Computed values

## WPt [P4/mmm, No. 123], -1.5% axial strain in the [110] direction
optB88-vdW results
average DOS within approximately ±0.2 eV of the Fermi level: 0.723 states/eV per atom
mean Fermi speed: 4.594 10⁵ m/s
elastic strain energy: 2.297 meV/atom
applied uniaxial stress (σ > 0 for tension): -3.009 GPa

## Zr3NbN4 [Cmmm, No. 65], shear strain of +1.12% between the [001] and [010] directions
DFT-PBEsol results
average DOS within approximately ±0.2 eV of the Fermi level: 0.375 states/eV per atom
elastic strain energy: 0.548 meV/atom
τ: 1.375 GPa

## Mn3SnC [Pm-3m, No. 221]
LAK results
average DOS within approximately ±0.2 eV of the Fermi level: 0.538 states/eV per atom
spin polarization around the Fermi energy: -54.22 %
maximum local spin moment: 3.054 μB
experimental value: ordered moment 2.5 μB (cubic antiperovskite, for Mn, 6 K, neutron powder diffraction)

## Fe3Rh [Fm-3m, No. 225]
WC results
average DOS within approximately ±0.2 eV of the Fermi level: 0.720 states/eV per atom
mean Fermi speed: 2.707 10⁵ m/s
spin polarization around the Fermi energy: 4.46 %
maximum local spin moment: 2.749 μB

## CoNiSe2 [P-3m1, No. 164], (0001) in-plane biaxial strain of +2%
DFT-PBEsol results
average DOS within approximately ±0.2 eV of the Fermi level: 0.839 states/eV per atom
mean Fermi speed: 3.325 10⁵ m/s
elastic strain energy: 7.584 meV/atom
⟨σ_∥⟩ (tension positive): 4.457 GPa

## LaPd2Ga3 [P6/mmm], -1.2% biaxial strain in the (10-10) plane
LAK results
average DOS within approximately ±0.2 eV of the Fermi level: 0.379 states/eV per atom

## WZrS4, sheet, +1% uniaxial strain in its plane, at right angles to a shortest lattice vector, other dimensions held
DFT-PBE results
average DOS within approximately ±0.2 eV of the Fermi level: 0.576 states/eV per atom
elastic strain energy: 0.795 meV/atom
2D uniaxial stress σ (positive in tension): 0.952 N/m

## Co2Al [P-3m1, No. 164]
vdW-DF results
average DOS within approximately ±0.2 eV of the Fermi level: 1.066 states/eV per atom
spin polarization around the Fermi energy: -52.31 %
maximum local spin moment: 1.692 μB

## TiNbN2 [P4/mmm, No. 123], +0.5% axial strain in the [001] direction
DFT (LDA) results
average DOS within approximately ±0.2 eV of the Fermi level: 0.425 states/eV per atom
mean Fermi speed: 8.477 10⁵ m/s
elastic strain energy: 0.470 meV/atom
applied uniaxial stress (σ > 0 for tension): 3.544 GPa

## NiRu [Pmm2, No. 25], fixed NiFe cell
DFT-r2SCAN results
average DOS within approximately ±0.2 eV of the Fermi level: 1.077 states/eV per atom

## SiSn [I-4m2, No. 119]
DFT-PBEsol results
average DOS within approximately ±0.2 eV of the Fermi level: 0.401 states/eV per atom
mean Fermi speed: 12.58 10⁵ m/s

## Ni3PdSi4 [Pm]
rSCAN results
average DOS within approximately ±0.2 eV of the Fermi level: 0.283 states/eV per atom

## ZrTaNb2N4 [P3m1, No. 156], biaxially strained by +2.4% in the (0001) plane, cell otherwise fixed
DFT (LDA) results
average DOS within approximately ±0.2 eV of the Fermi level: 0.251 states/eV per atom
elastic strain energy: 29.41 meV/atom
⟨σ_∥⟩ (tension positive): 17.80 GPa

## iron palladium [Pm-3m, No. 221]
DFT-PBEsol results
remark: not the ground state
average DOS within approximately ±0.2 eV of the Fermi level: 1.468 states/eV per atom
mean Fermi speed: 2.757 10⁵ m/s
spin polarization around the Fermi energy: -84.63 %
maximum local spin moment: 3.037 μB
energy difference ΔE with respect to the P3m1 phase: 56.01 meV/atom
experimental value: FePd (CuAu type, P4/mmm): ordered moment 2.9 μB (for Fe, ordered state)

## InAl3 [P6_3/mmc, No. 194]
SCAN results
remark: doubtful
average DOS within approximately ±0.2 eV of the Fermi level: 0.364 states/eV per atom

## Ti6GaPb [P-6m2, No. 187], +3% axial strain in the [11-20] direction
DFT-r2SCAN results
average DOS within approximately ±0.2 eV of the Fermi level: 0.819 states/eV per atom
elastic strain energy: 3.049 meV/atom
applied uniaxial stress (σ > 0 for tension): 2.237 GPa

## WMoN [R3m, No. 160]
WC results
average DOS within approximately ±0.2 eV of the Fermi level: 0.547 states/eV per atom
mean Fermi speed: 4.046 10⁵ m/s

## Nb4AlSiC2 [Pm, No. 6], pressure: 20 GPa
DFT (LDA) results
average DOS within approximately ±0.2 eV of the Fermi level: 0.372 states/eV per atom

## HfNbTi2Si4 [Pmmm, No. 47], pressure: 7.5 GPa
DFT-PBEsol results
average DOS within approximately ±0.2 eV of the Fermi level: 0.540 states/eV per atom

## PbHfSb2S2 [P4mm]
DFT-r2SCAN results
remark: doubtful
average DOS within approximately ±0.2 eV of the Fermi level: 0.017 states/eV per atom

## PtGe3S2Se2 [Imm2, No. 44]
DFT-PBE results
average DOS within approximately ±0.2 eV of the Fermi level: 0.286 states/eV per atom

## BaPd5 [P6/mmm, No. 191]
DFT-PBE results
average DOS within approximately ±0.2 eV of the Fermi level: 0.892 states/eV per atom

## IrMoO5 [Amm2, No. 38]
PBE+U results
average DOS within approximately ±0.2 eV of the Fermi level: 0.254 states/eV per atom

## CuO2 [Cmcm]
DFT (LDA) results
average DOS within approximately ±0.2 eV of the Fermi level: 0.779 states/eV per atom

## HfZrIr6B [P4mm, No. 99]
DFT-r2SCAN results
average DOS within approximately ±0.2 eV of the Fermi level: 0.361 states/eV per atom

## MgCuPI [Pmm2, No. 25]
DFT-r2SCAN results
average DOS within approximately ±0.2 eV of the Fermi level: 0.466 states/eV per atom
mean Fermi speed: 3.305 10⁵ m/s

## orthorhombic ruthenium diboride, -1.6% axial strain in the [100] direction
revPBE results
average DOS within approximately ±0.2 eV of the Fermi level: 0.197 states/eV per atom

## HfCrNO [R3m, No. 160]
DFT (LDA) results
average DOS within approximately ±0.2 eV of the Fermi level: 0.425 states/eV per atom
mean Fermi speed: 2.507 10⁵ m/s
spin polarization around the Fermi energy: -94.18 %
maximum local spin moment: 1.062 μB

## rock salt hafnium(IV) carbide
RPBE results
average DOS within approximately ±0.2 eV of the Fermi level: 0.137 states/eV per atom

## γ-molybdenum monocarbide
DFT-PBE results
average DOS within approximately ±0.2 eV of the Fermi level: 0.216 states/eV per atom
mean Fermi speed: 5.510 10⁵ m/s

## Ga3As2Sb [P3m1, No. 156], fixed In3As2Sb cell
DFT (LDA) results
remark: doubtful
average DOS within approximately ±0.2 eV of the Fermi level: 0.062 states/eV per atom

## Cu2TlSe2 [I4/mmm, No. 139], -1.5% axial strain in the [100] direction
DFT-PBEsol results
average DOS within approximately ±0.2 eV of the Fermi level: 0.450 states/eV per atom
elastic strain energy: 0.807 meV/atom
applied uniaxial stress (σ > 0 for tension): -0.836 GPa